Compound  Space group  experimental value  Method  Bulk resistivity at room temperature [micro-ohm cm]
ThAu<sub>2</sub>Al<sub>2</sub>  P4/nmm  -  PBEsol + spin-orbit coupling  27
Heusler Co<sub>2</sub>FeGa  -  resistivity = 20 μΩ cm (polycrystal, 295 K, DC four-terminal)  DFT-PBEsol  6